Computed values

PBE predicts that wurtzite beryllium monosulfide has a volume per atom of 14.5 Å3/atom. PBEsol predicts that orthorhombic Sn₂Ag₃Li₃ in Pmm2 (+2% biaxial strain in the (001) plane) has a volume per atom of 17.8 Å3/atom. MACE-MPA-0 (machine-learned potential) gives tetragonal ZrNbO₄ in P4̄m2 (-0.5% biaxial strain in the (110) plane) a volume per atom of 11.2 Å3/atom. PET-OMAD-S (machine-learned potential) gives trigonal Cd₆S₃Se₂Te in P31m (-1.5% uniaxial strain along [1-100]) a volume per atom of 27.2 Å3/atom. PBEsol predicts that orthorhombic Mg₅Se₄Te in Imm2 has a volume per atom of 27.5 Å3/atom. PBE+D3(BJ) gives 2H-tungsten(IV) selenide (-2.4% biaxial strain in the (0001) plane) a volume per atom of 19.1 Å3/atom. Experimentally, unstrained WSe2 (P63/mmc) has a volume of 20.26 Å³/atom (diffraction). PBE predicts that monoclinic GeBiSbTe₄ in P2/m (+2% biaxial strain in the (100) plane) has a volume per atom of 31.8 Å3/atom. PBE predicts that orthorhombic Zn₅Ni₅CaSr in Cmm2 (-3% uniaxial strain along [100]) has a volume per atom of 15.8 Å3/atom. rigid-ion Morse (force field) gives orthorhombic Ti₃SrBa₂O₉ in Pmm2 (-2.4% uniaxial strain along [001]) (remark: doubtful) a volume per atom of 12.5 Å3/atom. PBE predicts that hexagonal ZnCu₄Mn in P6₃mc has a volume per atom of 13.2 Å3/atom. MEAM (force field) gives monoclinic Al₄Ni₃ in C2/m (-1% uniaxial strain along [010]) (remark: doubtful: it relaxed to a cell whose proportions differ from the given one's by over 8%) a volume per atom of 13.9 Å3/atom. PBEsol predicts that tetragonal Hg₂Sc₃La₃C₂ in P4̄m2 has a volume per atom of 22.1 Å3/atom. PBE predicts that orthorhombic barium copper tin selenide in Ama2 (-2% biaxial strain in the (001) plane) has a volume per atom of 26.8 Å3/atom. Experimentally, unstrained BaCu2SnSe4 (Ama2) has a volume of 26.37 Å³/atom (298 K, diffraction). PBEsol predicts that BiScO3 in Pnma has a volume per atom of 12.9 Å3/atom. In experiments on BiScO3 (C2), the volume is 13.73 Å³/atom (diffraction). r2SCAN+rVV10 gives GeTe in P63/mmc a volume per atom of 26.9 Å3/atom. As measured, GeTe (Fm-3m) has a volume of 27.27 Å³/atom (diffraction). PBE gives CaCl2-type calcium dibromide a volume per atom of 33.6 Å3/atom. Experimentally, it has a volume of 32.74 Å³/atom (diffraction). AM05 predicts that monoclinic Al₂In₂HgCdO₈ in Pm has a volume per atom of 12.6 Å3/atom. PBE gives SrTiO3 in P4mm a volume per atom of 12.3 Å3/atom. When SrTiO3 (Pm-3m) is measured, the volume is 11.91 Å³/atom (diffraction). vdW-DF2 predicts that trigonal AlIn₂As₃ in P3m1 has a volume per atom of 30.1 Å3/atom. SevenNet-0 (machine-learned potential) gives orthorhombic Ge₂ZrHfO₆ in Pmm2 a volume per atom of 14.2 Å3/atom. GFN1-xTB (tight binding) gives rhombohedral SnGeSi₆ in R3m (+2.4% biaxial strain in the (0001) plane) a volume per atom of 23.9 Å3/atom. PBE predicts that Pb3ZnS2Se2 in I4/mmm has a volume per atom of 26.3 Å3/atom. PBE predicts that cubic Al₂Fe₆Y₃ in Im3̄m has a volume per atom of 16.6 Å3/atom. PET-OMat-S (machine-learned potential) predicts that NbW in Cmmm (+1.5% uniaxial strain along [010]) has a volume per atom of 17.1 Å3/atom.